| Compound | Space group | System | experiment | Theory | Remark | Result |
|---|---|---|---|---|---|---|
| Mg3Mn2HgTe6 | P3m1 | - | - | DFT-r2SCAN | not the ground state | largest spin moment on one atom 4.598 μB |
| ScSbCo2O6 | R3 | - | - | DFT-PBEsol | not the ground state | largest spin moment on one atom 2.527 μB |
| Rb2V2Br5Cl | Amm2 | - | - | DFT-r2SCAN | not the ground state | largest spin moment on one atom 2.618 μB |
| Cu₂MnSiSe₄ | I4̄2m | biaxial ε∥ = +0.8%, (001) plane | - | r²SCAN+rVV10 | - | largest spin moment on one atom 4.417 μB; energy relative to the unstrained cell 0.670 meV/atom; mean in-plane stress, positive in tension 0.632 GPa |
| Ni2Ag3 | R-3m | - | - | HISS | doubtful | largest spin moment on one atom 1.220 μB |
| Cd₂MnCl₆ | P3̄1m | - | - | DFT-HSE06 | - | largest spin moment on one atom 4.576 μB |
| GdVO4 | P4/nbm | - | - | PBEsol+SOC | - | largest spin moment on one atom 6.741 μB; largest orbital moment on one atom, in size 0.014 μB |
| CaIrPtO₆ | P312 | - | - | DFT-r2SCAN | - | largest spin moment on one atom 1.164 μB |
| Ba₂SnMnO₆ | Fm3̄m | - | - | r²SCAN+rVV10 | not the ground state | largest spin moment on one atom 2.624 μB |
| MnSe | Cmc2₁ | - | - | DFT-PBEsol | - | largest spin moment on one atom 4.025 μB |
| Ba2GdTaO6 | Fm-3m | - | - | DFT-PBEsol | - | largest spin moment on one atom 6.758 μB |
| CsVTe₂ | C2/c | - | - | DFT-HSE06 | - | largest spin moment on one atom 2.148 μB |
| K₂AuCoO₄ | Pm | - | - | DFT-HSE06 | - | largest spin moment on one atom 1.743 μB |
| CaNi₄O₈ | R3̄m | biaxial ε∥ = +0.5%, (0001) plane | - | optB86b-vdW+U | - | largest spin moment on one atom 1.782 μB |
| YTiInGa | F4̄3m | - | - | DFT-PBEsol | not the ground state | largest spin moment on one atom 0.791 μB |
| YCrF₆ | R3̄ | - | - | DFT-r2SCAN | - | largest spin moment on one atom 2.546 μB |
| rhombohedral BiFeO3 | R3c | -1.5% uniaxial strain along [0001] | BiFeO3 (R3c): ordered moment 3.9 μB (for Fe, give or take 0.2, including the spin that spreads onto neighbouring oxygen, at 5 K, by inelastic neutron scattering, on a single crystal) | TM | - | largest spin moment on one atom 3.754 μB; energy relative to the unstrained cell 1.358 meV/atom; uniaxial stress, positive in tension -2.027 GPa |
| Cs₂BaMnBr₆ | P3̄m1 | - | - | DFT (LDA) | - | largest spin moment on one atom 4.272 μB |
| MnTiF₆ | Fm3̄m | +1% [111] uniaxial strain | - | DFT-r2SCAN | - | largest spin moment on one atom 4.406 μB; energy relative to the unstrained cell 0.202 meV/atom; uniaxial stress, positive in tension 0.420 GPa |
| CuSeO₃ | P1̄ | 8 GPa | CuSeO3 (monoclinic, P21/c) at ambient pressure: ordered moment 0.46 μB (for Cu, 1.5 K, neutron diffraction) | LDA+U | not the ground state | largest spin moment on one atom 0.625 μB |
| NiC₂N₂S₂ | C2/m | - | ordered moment 1.75 μB (for Ni, at 1.5 K, by neutron diffraction, on a powder) | r²SCANh | - | largest spin moment on one atom 1.574 μB |